Calculated properties

## Co2PtPdSi2 [P4mm]
HSE06 hybrid DFT results
density of states N(E) averaged over approximately E_F ± 0.2 eV: 0.345 states/eV per atom
VRH shear modulus G: 82.05 GPa
Young's modulus E in the Hill approximation: 219.8 GPa
C11: 299.9 GPa
C12: 179.4 GPa
C13: 179.9 GPa

## PtMoTi2 [Fm-3m]
DFT (PBEsol) results
remark: without LO-TO splitting
highest phonon wavenumber at q = 0 (without LO–TO splitting): 268 1/cm

## ZnCP2 [R-3m]
TASK results
density of states N(E) averaged over approximately E_F ± 0.2 eV: 0.318 states/eV per atom
average Fermi velocity: 7.017 10⁵ m/s

## ordered Ge0.125Si0.875 [P-4m2], +4.5% isotropic strain within the (001) plane
GFN1-xTB (tight binding) results
atomic volume: 23.3 Å3/atom

## InAuBaGe2 [I4mm], in the BaAuAlGe2 lattice
HSE06 hybrid DFT results
density of states N(E) averaged over approximately E_F ± 0.2 eV: 0.270 states/eV per atom

## W2Ti3C5 [P-6m2]
r2SCAN meta-GGA results
density of states N(E) averaged over approximately E_F ± 0.2 eV: 0.514 states/eV per atom
spin polarisation near the Fermi level: 28.14 %
largest single-site spin moment (m_max): 0.251 Bohr magnetons

## AlIn6P7 [R3m]
r2SCAN meta-GGA results
hole effective mass (harmonic mean over directions): 0.215 m0

## Ni2V3 [I4/mmm], uniaxially strained by +2% along [001], zero transverse strain
DFT-LDA results
density of states N(E) averaged over approximately E_F ± 0.2 eV: 0.932 states/eV per atom

## W5AlTa4 [P4/mmm]
DFT (PBEsol) results
ΔE_f: -0.03 eV/atom

## InMnGaF6 [P312], -3% biaxial strain in the (0001) plane
PBEsol0 results
largest single-site spin moment (m_max): 4.421 Bohr magnetons
energy difference ΔE with respect to the unstrained lattice: 8.970 meV per atom
avg. in-plane stress (+ = tension): -2.908 GPa

## Au2KPSe4 [I222]
DFT (PBEsol) results
ΔE_f: -0.31 eV/atom

## Pd2Te [P63/mmc]
DFT (PBEsol) results
remark: without LO-TO splitting
highest phonon wavenumber at q = 0 (without LO–TO splitting): 188 1/cm

## Sn3AlC3N [Pm]
DFT-LDA results
atomic volume: 14.3 Å3/atom

## K3Tl2InO6 [C2/m]
DFT-LDA results
remark: doubtful: it includes the strain energy of another functional's geometry
ΔE_f: -1.56 eV/atom

## CdCaK2Sb2 [P-4m2]
DFT (PBEsol) results
remark: doubtful
hole effective mass (harmonic mean over directions): 0.308 m0

## Rh2WMg [P4/mmm]
WC results
remark: without LO-TO splitting
highest phonon wavenumber at q = 0 (without LO–TO splitting): 294 1/cm

## ordered Cd0.4Zn0.6S0.4Te0.6 [R3m], under 1.5 GPa pressure
N12 results
computed VBM–CBM gap: 0.27 eV

## Cd8SeTe7 [P-4m2]
Stillinger-Weber (force field) results
lowest optical-branch frequency at the BZ center (negative for an imaginary mode): 53.95 1/cm

## MgCd2Hg2Se5 [R3m]
AM05 results
ΔE_f: -0.56 eV/atom

## NbGaSr2O6 [I4/m]
SCAN results
ΔE_f: -3.04 eV/atom

## ordered In0.25Al0.75As0.5Sb0.5 [R3m]
DFT-LDA results
electron effective mass: 0.08 m0

## WMo2S4Te2 [Cm], +2% uniaxial strain along [010], other dimensions held
rVV10 results
energy difference ΔE with respect to the unstrained lattice: 4.290 meV per atom
uniaxial stress (tension positive): 3.169 GPa

## HgNiRhSc [F-43m]
HSE06 hybrid DFT results
atomic volume: 15.8 Å3/atom

## barium calcium tungsten oxide [I4/m]
HSE06 hybrid DFT results
computed VBM–CBM gap: 4.32 eV
measured: optical gap = 3.6 eV (at room temperature, from the onset of optical absorption)